DFT results

| compound | space group | system | functional | volume [Å³ per atom] | measured |
|---|---|---|---|---|---|
| Mo2Se3Te | P-6m2 | P3m1 order with 15% unlike pairs | PET-OMat-S+D3(BJ) (machine-learned potential) | 20.8 | - |
| CaCdSn2 | P4/mmm, No. 123 | (001) in-plane biaxial strain of +2.4% | revTPSS | 25.6 | - |
| Hg2SeTe | R3m, No. 160 | - | r2SCAN | 32.5 | - |
| osbornite (TiN) | - | +0.75% [110] uniaxial strain | PBEsol | 9.3 | unstrained TiN (Fm-3m): volume 9.51 Å³/atom (diffraction) |
| RuIrCo | P3m1, No. 156 | (0001) in-plane biaxial strain of -0.75% | SevenNet-l3i5 (machine-learned potential) | 13.2 | - |
| KAuC2N2 | R-3, No. 148 | - | r2SCAN | 22.2 | volume 22.41 Å³/atom (diffraction) |
| MgNi3O4 | R-3m, No. 166 | (11-20) in-plane biaxial strain of +1.2% | rigid-ion Morse (force field) | 9.4 | - |
| TaNbO5 | Pmn21 | - | SCAN | 13.8 | - |
| Mo4Se5Te3 | Pm, No. 6 | (001) in-plane biaxial strain of -1.5% | PBE+D3(BJ) | 21.0 | - |
| Pb2TiZrO6 | P4/mmm | - | PBE | 13.5 | - |
| InGaAlAs3 | Cm, No. 8 | Cm-type order, 57% pairs of dissimilar atoms | PET-OMAD-S (machine-learned potential) | 24.5 | - |
| TiNi2Al | Fm-3m | - | PBEsol | 12.4 | - |
| AgCd2AlS4 | Pmn21, No. 31 | (001) in-plane biaxial strain of +1% | MACE-MPA-0 (machine-learned potential) | 24.4 | - |
| MgSn3Zn2O6 | P4mm, No. 99 | - | rev-vdW-DF2 | 17.3 | - |
| PbHgTe2 | R-3m, No. 166 | - | optB88-vdW | 33.1 | - |
| CoFeB | Ima2, No. 46 | - | PBEsol | 8.5 | - |
| tetragonal BaTiO3 | P4mm, No. 99 | -3% [001] uniaxial strain | PBE | 13.3 | unstrained BaTiO3 (P4mm): volume 12.81 Å³/atom (298 K, diffraction) |
| SrHfRu2Ge2 | Pmn21 | - | PBE | 19.5 | - |
| HfSnS4 | P-3m1, No. 164 | +1% [11-20] uniaxial strain | PBE+D3(BJ) | 22.3 | - |
| TaBGe2 | R3m, No. 160 | - | PET-OMat-S (machine-learned potential) | 16.3 | - |
| Nb2MnCoSb2 | R3m, No. 160 | - | PBE | 17.8 | - |
| PbSnS2 | P4/mmm, No. 123 | - | PBE | 26.0 | - |
| ScIn2AlO6 | R3, No. 146 | (0001) in-plane biaxial strain of -1.2% | PBEsol | 11.1 | - |
| NaSnSb | P63mc, No. 186 | - | r2SCAN | 31.8 | - |